Computed values

crystal & symmetry & system & theory & remark & highest optical phonon frequency at Γ [cm-1] & measured \\
\hline
PdPt3 & Pm-3m & - & RPBE & without LO-TO splitting & 198 & - \\
In3P2As & Imm2 & - & PBE+D4 & without LO-TO splitting & 325 & - \\
In2Ga2AsSb3 & R3m & - & PBE+D3(BJ) & without LO-TO splitting & 241 & - \\
InGaAl2N4 & P3m1 & - & MACE-MPA-0 (machine-learned potential) & without LO-TO splitting & 782 & - \\
NbSi3C4 & P3m1 & - & MACE-MPA-0 (machine-learned potential) & without LO-TO splitting & 852 & - \\
ordered In0.5Al0.5P & P3m1 & (0001)-plane biaxial strain: +0.5% & PBE & without LO-TO splitting & 420 & - \\
osbornite (TiN) & - & - & PBEsol & without LO-TO splitting & 535 & - \\
cubic SrSnO3 & Pm-3m & - & PBE & without LO-TO splitting & 653 & - \\
AgI & F-43m & - & PET-OMat-S (machine-learned potential) & without LO-TO splitting & 89 & AgI (P63mc): highest zone-centre phonon = 112 cm⁻¹ (nanostructure, Raman scattering) \\
calcite-type InBO3 & - & (0001)-plane biaxial strain: -0.5% & PBEsol & without LO-TO splitting & 1229 & - \\
Na3As-type Na3Sb & - & under uniaxial strain of +2% in the [1-100] direction & PBEsol & without LO-TO splitting & 203 & - \\
β-tin Si & - & under uniaxial strain of +2.4% in the [110] direction, other dimensions fixed & PET-OMAD-S (machine-learned potential) & without LO-TO splitting & 320 & unstrained Si (diamond cubic, Fd-3m): highest zone-centre phonon = 520.4 cm⁻¹ (Raman spectroscopy) \\
H2NiO2 & P-3m1 & - & rev-vdW-DF2 & without LO-TO splitting & 3596 & highest zone-centre phonon = 3639 cm⁻¹ (powder, 295 K, infrared absorption) \\
CdBeV4O8 & F-43m & - & SevenNet-l3i5 (machine-learned potential) & without LO-TO splitting & 669 & - \\
NiAgCu2 & P-3m1 & - & PET-OMat-S (machine-learned potential) & without LO-TO splitting & 262 & - \\
zinc-blende ZnO & - & (111)-plane biaxial strain: -2% & RPBE & without LO-TO splitting & 361 & unstrained ZnO (P63mc): highest zone-centre phonon = 551.7 cm⁻¹ (single crystal, 10 K, inelastic neutron scattering) \\